HSE06 run on Ba2HfZrO6 [P4/mmm], biaxial ε_∥ = -0.8%, (001) plane finished: calculated E_g^dir = 4.912 eV
B1WC run on Mg2CdZnTe4 [R3m] finished: calculated E_g^dir = 2.066 eV
WC run on rock salt AlN, biaxial ε_∥ = -2.4%, (001) plane finished: calculated E_g^dir = 5.851 eV; vs experiment: AlN (F-43m): smallest direct gap 5.93 eV (film, spectroscopic ellipsometry)
LC-ωPBE run on AlTaO4 [F-43m], in the unit cell of AlVO4 finished: calculated E_g^dir = 11.91 eV
r2SCAN run on NaAgHgGeSSe3 [P1], under biaxial strain of +2% in the (010) plane, other dimensions fixed finished: calculated E_g^dir = 0.648 eV
r2SCAN run on Fr2Rb6Te3Se [Fmm2] finished: calculated E_g^dir = 2.041 eV
revM06 run on Al4PAs3 [P-4m2] finished: calculated E_g^dir = 3.340 eV
Hartree-Fock run on Hf3SnS8 [P2] finished: calculated E_g^dir = 7.126 eV
HSE06+D3(BJ) run on SiSSe [Cmmm] finished: calculated E_g^dir = 3.067 eV
LDA run on Cd2HgZnSe3S [Pmm2] (remark: doubtful: the gap is so narrow that the bands may be crossed or inverted) finished: calculated E_g^dir = 0.117 eV
LDA run on GeO2 [Ima2], [100] axis strained by +2%, remaining dimensions unchanged finished: calculated E_g^dir = 3.673 eV; vs experiment: unstrained GeO2 (rutile, P42/mnm): band gap 4.68 eV (10 K, optical absorption)
sX-LDA run on hexagonal WSi2 [P6222], -1% uniaxial strain along [1-100] finished: calculated E_g^dir = 0.931 eV
r2SCAN run on CaSrBiAsO6 [R3] finished: calculated E_g^dir = 3.161 eV
HSE06 run on scheelite SrWO4, ε_[110] = -1.5%, uniaxial finished: calculated E_g^dir = 6.052 eV
PBEsol run on BaPbBO3Br [P3], biaxial ε_∥ = +1.2%, (0001) plane finished: calculated E_g^dir = 4.064 eV
PBEsol+D3(BJ) run on MgZnSe2 [P-4m2], +2.25% shear strain between [100] and [001] finished: calculated E_g^dir = 1.947 eV